{"compound": "Nb3ON3", "space_group": "I-43m, #217", "method": "r2SCAN meta-GGA", "mean atomic volume [Å^3/atom]": 11.6}
{"compound": "ZrTa3S8", "space_group": "Pmma, #51", "method": "vdW-DF-cx", "mean atomic volume [Å^3/atom]": 19.3}
{"compound": "Na3LiMg4Al2(PO4)6", "space_group": "C2, #5", "method": "r2SCAN meta-GGA", "mean atomic volume [Å^3/atom]": 9.8}
{"compound": "Bi2O3 (bismuth trioxide)", "space_group": "I-43d, #220", "method": "r2SCAN meta-GGA", "mean atomic volume [Å^3/atom]": 21.9, "measured": "Bi2O3 (P-421c): volume = 16.88 Å³/atom (diffraction)"}